Calculated properties

Ni$_3$Sn$_4$ (C2/m, no. 12) by r2SCAN => volume 17.7 Å³/atom; vs lab value: volume 17.86 Å³/atom (diffraction)
orthorhombic platinum silicide (Pnma, no. 62) by r2SCAN+D4 => volume 14.9 Å³/atom; vs lab value: volume 14.95 Å³/atom (diffraction)
BiSbTeSe2 (R3m) by r2SCAN+rVV10 => volume 30.0 Å³/atom
Sr$_2$SnS$_3$F$_2$ (Pnma, no. 62) by vdW-DF3-opt2 => volume 20.7 Å³/atom; vs lab value: volume 20.79 Å³/atom (diffraction)